- Ru9Pt (P-6m2), -1.5% biaxial strain in the (10-10) plane: GFN1-xTB (tight binding) volume per atom 14.3 Å^3/atom
- Ga2AlAsSb2 (P3m1): GGA-PBE ΔH_f -0.21 eV per atom
- TaOTe (Pmn21): GGA-PBEsol theoretical band-gap energy 0.00 eV
- CoNiCuAl (I-4m2): SevenNet-l3i5 (machine-learned potential) volume per atom 11.6 Å^3/atom
- HfNbNO3 (P21): r²SCAN (remark: doubtful) conduction-band effective mass 1.92 m_0
- PbSrHf2O6 (Pmm2), [010]–[100] shear strain: +2.25%: SevenNet-l3i5 (machine-learned potential) total energy per atom referenced to zero strain 1.717 meV atom⁻¹, shearing stress (τ) 1.698 GPa
- cubic LaAlO3 (Pm-3m), +1% biaxial strain in the (001) plane: GW (G₀W₀@PBE) theoretical smallest direct gap 4.775 eV; vs lab value: unstrained LaAlO3 (perovskite, R-3c): band gap 5.6 eV
- rock-salt VN: PW91 volume per atom 8.8 Å^3/atom; vs lab value: volume 8.79 Å³/atom (diffraction)
- ordered CsCuBr2.5I0.5 (Fmm2): GGA-PBE volume per atom 34.8 Å^3/atom
- SrFe2P4O14 (P-1), no spin: GGA-PBEsol a-axis lattice constant 4.692 Å, b-axis length 6.954 Å, c lattice constant 7.553 Å, theoretical density 3.841 g/cm^3, average nearest-neighbor distance ⟨d_NN⟩ 1.611 Å; vs lab value: SrFe2P4O14 (P-1): a = 4.795, b = 7.108, c = 7.83 Å (diffraction, on the paper's own axes)
- tetragonal ZrO2, -3% [001] uniaxial strain: GGA-PBEsol volume per atom 10.8 Å^3/atom; vs lab value: unstrained ZrO2 (P42/nmc): volume 11.16 Å³/atom (diffraction)
- HfW3O8 (P2/m): LAK near-Fermi-level density of states (DOS, window half-width ≈ 0.4 eV) 0.342 states/eV per atom
- InCuO (Cmme): GGA-PBE (remark: doubtful: it relaxed to a cell whose proportions differ from the given one's by over 8%) near-Fermi-level density of states (DOS, window half-width ≈ 0.4 eV) 0.135 states/eV per atom
- Sr2ZrTiO6 (I4/m): GGA-PBE theoretical smallest direct gap 2.663 eV
- ordered In0.5Ga0.5Se0.5Te0.5 (P63mc): r²SCAN+D3(BJ) a-axis lattice constant 4.032 Å, c lattice constant 17.04 Å, theoretical density 5.415 g/cm^3, average nearest-neighbor distance ⟨d_NN⟩ 2.623 Å
- rock-salt MoN: GGA-PBE volume per atom 10.2 Å^3/atom; vs lab value: MoN (P63mc): volume 10.01 Å³/atom (diffraction)
- Pb2ZrTiO6 (Amm2), +1% uniaxial strain along [100]: GGA-PBEsol orientationally averaged effective hole mass (harmonic average) 0.547 m_0, total energy per atom referenced to zero strain 0.648 meV atom⁻¹, uniaxial stress σ (positive in tension) 1.591 GPa
- TiCoPtAl (P4mm): SevenNet-l3i5 (machine-learned potential) volume per atom 13.9 Å^3/atom
- Cr2Fe2C (P4/mmm), -1% [001] uniaxial strain: GGA-PBE (remark: doubtful: the average over energy may be far from the value at the Fermi level itself, and can even change the other way) near-Fermi-level density of states (DOS, window half-width ≈ 0.2 eV) 0.907 states/eV per atom
- Ca2TeO5 (C2/c): SevenNet-0 (machine-learned potential) bulk modulus 89 GPa
- CdSnO2 (P21/m): rev-vdW-DF2 a-axis lattice constant 5.108 Å, b-axis length 3.551 Å, c lattice constant 7.788 Å, theoretical density 6.295 g/cm^3, average nearest-neighbor distance ⟨d_NN⟩ 2.140 Å, lattice angle β of the conventional cell 100.7 deg
- ordered V3Ge0.5Si0.5 (Pm-3), -1% [001] uniaxial strain: GGA-PBE volume per atom 13.2 Å^3/atom
- K8LiAlP4 (C2/m), +0.5% (010) biaxial strain: GGA-PBE total energy per atom referenced to zero strain 0.123 meV atom⁻¹, average in-plane stress (σ_xx + σ_yy)/2 (tensile > 0) 0.145 GPa
- ordered Ga0.5Al0.5P0.5Sb0.5 (Pmm2), +1% (010) biaxial strain: GGA-PBEsol frequency of the lowest Γ-point optical mode (negative values denote imaginary frequencies) 73.86 1/cm